[PBE] rhombohedral LaAlO3 (R-3c): G_VRH = 62.92 GPa, aggregate Young's modulus Y (VRH) = 169.1 GPa, ΔE (vs. Imma phase) = 0.02 meV atom⁻¹, Poisson's ratio (Hill) = 0.344, polycrystalline longitudinal elastic wave velocity vl = 6.440 km/s
[HSE06@PBE] monoclinic ordered Mg0.5Zn0.5O (Cm): calculated bandgap energy = 3.6 eV; vs expt.: Mg0.5Zn0.5O (alloy): band gap 4.5 eV (film, metastable solid solution)
[r2SCAN] monoclinic Ga2AlInAsBi3 (Cm), uniaxial strain ∥ [010]: +2%, transverse dimensions constant (remark: doubtful): electronic DOS in a window of about ±0.2 eV centered on the Fermi energy = 0.039 states/eV per atom
[PBEsol] cubic Cd3Zr (Pm-3m): volumetric mass density = 8.682 g/cm³, average nearest-neighbor distance = 3.071 Å, a-axis length = 4.344 Å, avg. NN distance at the Cd site (12 neighbors) = 3.071 Å
[PBE] tetragonal LaOCl, +1.5% biaxial strain parallel to (001): total (electronic + ionic) dielectric constant = 20; vs expt.: LaOCl (P4/nmm): static permittivity 10.8 (nanostructure, along c)
[LDA] PbSnO2 (Pma2), -1% biaxial strain in the (001) plane: electron band mass = 0.31 mₑ
[LDA] monoclinic NiPt2CoSi4 (Pm), using the CoPt2NiGe4 cell parameters: electronic DOS in a window of about ±0.2 eV centered on the Fermi energy = 0.370 states/eV per atom
[PBE] tetragonal ordered In0.6Ga0.4P (I-4m2): a-axis length = 4.078 Å, cell parameter along the c axis = 29.01 Å, volumetric mass density = 4.398 g/cm³, average nearest-neighbor distance = 2.489 Å, min. P–1NN distance = 2.423 Å, d_max from P to its first coordination shell = 2.560 Å
[PET-MAD-S 1.6+D3(BJ) (machine-learned potential)] rhombohedral Bi3SbTe6 (R3m), -1.5% biaxial strain parallel to (0001): atomic volume = 34 Å3/atom
[PBEsol+SOC] fcc Sn: electronic DOS in a window of about ±0.2 eV centered on the Fermi energy = 0.533 states/eV per atom
[SevenNet-l3i5+D3(BJ) (machine-learned potential)] 1T-SnSe2: atomic volume = 26 Å3/atom; vs expt.: volume 25.73 Å³/atom (diffraction)
[PBE] WC-type VN (P-6m2): volumetric mass density = 6.254 g/cm³, average nearest-neighbor distance = 2.064 Å, a-axis length = 2.742 Å, cell parameter along the c axis = 2.648 Å, avg. NN distance at the V site (6 neighbors) = 2.064 Å; vs expt.: VN (cubic, Fm-3m): density 6.04 g/cm³
[GFN1-xTB (tight binding)] trigonal ordered Sn0.25Si0.75 (P-3m1), -1% biaxial strain parallel to (10-10): lowest optical-branch frequency at the BZ center (negative for an imaginary mode) = 28.60 1/cm
[SevenNet-l3i5 (machine-learned potential)] rhombohedral NiCoV2Si8 (R3m): elastic stiffness constant C44 = 95.40 GPa
[PBEsol] ZrHf2S2Se4, freestanding sheet: IP = 5.7 eV
[PBEsol] SbAlSeTe2, freestanding sheet: average nearest-neighbor distance = 2.808 Å, vertical height h between the lowest and highest atoms = 6.638 Å, a-axis length = 4.006 Å, avg. NN distance at the Al site (6 neighbors) = 2.750 Å
[PBE] triclinic V2O5 (P-1) (remark: doubtful: it includes the strain energy of another functional's geometry): heat of formation = -2.3 eV/atom; vs expt.: V2O5 (Pmmn): formation enthalpy -373 kcal/mol (298 K)
[PBE+D4] hexagonal ordered Mg0.5Zn0.5 (P-6m2): calculated bandgap energy = 0.0 eV; vs expt.: Mg0.5Zn0.5 (oP4 (AuCd type), Pmma): band gap 0 eV (a metal, no gap)
[GW (G0W0 from LDA)] wurtzite AlSb, (0001)-plane biaxial strain: +1.5%, cell clamped out of plane: calculated bandgap energy = 1.2 eV; vs expt.: unstrained AlSb (zincblende, F-43m): band gap 1.62 eV
[PW91] KCu2NbSe4 (Ama2), at 2 GPa (remark: doubtful): electron band mass = 1.37 mₑ
[GFN1-xTB (tight binding)] Ge4Si3 (R3m): calculated smallest direct gap = 0.873 eV
[PET-OMat-S (machine-learned potential)] monoclinic TiWHf2O8 (Pm), -0.8% biaxial strain parallel to (001): E_strained − E_unstrained = 1.440 meV atom⁻¹, mean in-plane normal stress in the tension-positive convention = -2.343 GPa
[PBEsol] GeSi2O6 (C222), +3% uniaxial strain along [001] (remark: doubtful): orientationally averaged effective hole mass (harmonic average) = 2.490 mₑ
[LDA] rhombohedral CdCaF4 (R-3m): atomic volume = 12 Å3/atom